DFT results

InScO₃ (P6₃/mmc), lattice parameters set to InGaO₃ values / HSEsol / calculated E_g (direct) 4.559 eV
TiNbGeSi3 (C2), +0.5% uniaxial strain along [100] / DFT-PBEsol / DOS at the Fermi level 0.252 states/eV per atom / elastic strain energy 0.352 meV atom⁻¹ / σ_uniaxial (tensile > 0) 1.627 GPa
GaBP₂ (R3m) / DFT-PBE / min. optical phonon freq. at Γ (imag. as negative) 127.3 cm⁻¹
Mg₂ZnO₃ (P3̄m1), -0.8% uniaxial strain parallel to [0001] / DFT-PBEsol / calculated band gap 3.11 eV
ordered CdS₀.₂₅Se₀.₂₅Te₀.₅ (Pm), pressurized to 1 GPa / r2SCAN+D3(BJ) / volume per atom 29.9 Å^3/atom
Al₂SbF (P6̄m2), lattice parameters set to Ga₂SbF values / DFT (LDA) / density of states N(E) averaged over approximately E_F ± 0.2 eV 0.544 states/eV per atom
Y3Fe3Ga8 (Immm) / DFT-PBE / largest atomic spin magnetic moment 2.400 μ_B
wurtzite GaN, (0001) biaxial strain, ε = +1% / Tersoff (force field) / volume per atom 11.5 Å^3/atom; vs experimental value: unstrained GaN (P63mc): volume 11.52 Å³/atom (diffraction)
CsLaHf₂Se₆ (P6̄m2) / DFT-PBEsol / calculated band gap 0.00 eV
LaNbO₄ (P4̄m2) / DFT-PBE (remark: doubtful) / effective mass of electrons 0.68 m_0
ordered Mg₀.₂₅Zn₀.₇₅Se₀.₅Te₀.₅ (P3m1) / PET-OMat-S (machine-learned potential) (remark: without LO-TO splitting) / highest-frequency Γ mode without LO–TO splitting 296 cm⁻¹
CaAuAs (P6₃/mmc) / DFT (LDA) (remark: doubtful: it includes the strain energy of another functional's geometry) / ΔE_f -0.91 eV atom⁻¹
Fe3Co3Zn2C2 (P4mm) / WC / density of states N(E) averaged over approximately E_F ± 0.2 eV 0.721 states/eV per atom / near-E_F spin polarization -67.01 % / largest atomic spin magnetic moment 1.365 μ_B
PtSiCSn (P3m1) / MACE-MPA-0 (machine-learned potential) / Hill shear modulus 21.84 GPa / E_Hill 61.27 GPa / elastic tensor component C11 113.4 GPa / elastic tensor component C12 72.54 GPa / elastic tensor component C13 97.18 GPa / elastic tensor component C33 286.6 GPa
beta-Si₃N₄, -2% uniaxial strain parallel to [11̄00] / CHGNet 0.3.0 (machine-learned potential) / min. optical phonon freq. at Γ (imag. as negative) 134.2 cm⁻¹
PbSrTi₂O₆ (Fm3̄m) / DFT-PBEsol / bulk modulus 188 GPa
TaMo₃ (Cmmm) / DFT-r2SCAN / density of states N(E) averaged over approximately E_F ± 0.2 eV 0.440 states/eV per atom / average Fermi velocity 7.039 10⁵ m/s
CoMn (R3̄m) / DFT-PBE / average Fermi velocity 3.249 10⁵ m/s
ordered Ga₀.₅Al₀.₅Sb₀.₃₇₅As₀.₆₂₅ (Pm) / r2SCAN+D3(BJ) / calculated E_g (direct) 0.539 eV
Ge7Si (P3m1), -1.5% uniaxial strain along [11-20] / r2SCAN0 / calculated E_g (direct) 1.585 eV
ScAl₃O₆ (P3̄m1), (0001) biaxial strain, ε = -2% / DFT-PBEsol / total (electronic + ionic) dielectric constant 14.4
CdIn₂GeO₆ (P6̄m2) / DFT-r2SCAN / ΔE_f -1.51 eV atom⁻¹
cubic SrTiO₃, ε = +1.6% along [111], all other strain components zero / DFT-PBE / elastic strain energy 2.854 meV atom⁻¹ / σ_uniaxial (tensile > 0) 4.894 GPa
WMoNi2 (Pmm2), +1.6% biaxial strain in the (100) plane / PET-OMat-S (machine-learned potential) / elastic strain energy 8.240 meV atom⁻¹ / mean in-plane stress (negative in compression) 6.358 GPa
CsAg₂In₂As₃ (P4̄m2), (001) biaxial strain, ε = +0.75% / DFT-PBEsol / a-axis length 4.447 angstrom / c lattice constant 10.63 angstrom / calculated density 6.341 g/cm3 / avg. NN distance r_NN 2.792 angstrom / minimum first-shell distance around In 2.739 angstrom / maximum first-shell bond length around indium 3.158 angstrom
rutile MgF₂ (P4₂/mnm), pressurized to 5 GPa / PET-MAD-S 1.6 (machine-learned potential) / volume per atom 10.3 Å^3/atom; vs experimental value: MgF2 (P42/mnm) at ambient pressure: volume 10.87 Å³/atom (diffraction)
CuGaSTe (R3m), +1% uniaxial strain along [0001] / DFT-PBEsol (remark: without LO-TO splitting) / highest-frequency Γ mode without LO–TO splitting 368 cm⁻¹
Sc₃In₃AlN₇ (Cm), (001) biaxial strain, ε = +1% / MACE-MPA-0 (machine-learned potential) / elastic strain energy 2.852 meV atom⁻¹ / mean in-plane stress (negative in compression) 3.848 GPa
Fe₂CoPd (P4/mmm), -1.2% uniaxial strain parallel to [001] / EAM (force field) / elastic strain energy 0.027 meV atom⁻¹ / σ_uniaxial (tensile > 0) -0.027 GPa
Sr2RuSnO6 (I4/m), at 10 GPa / DFT-PBE / density of states N(E) averaged over approximately E_F ± 0.2 eV 0.485 states/eV per atom / near-E_F spin polarization -99.81 % / largest atomic spin magnetic moment 1.306 μ_B
Rh₅B₄ (P6₃/mmc) / DFT-PBEsol / volume per atom 10.6 Å^3/atom; vs experimental value: volume 10.72 Å³/atom (diffraction)
rock-salt YN / DFT-HSE06 / calculated E_g (direct) 1.515 eV; vs experimental value: smallest direct gap 1.45 eV (powder, optical absorption edge)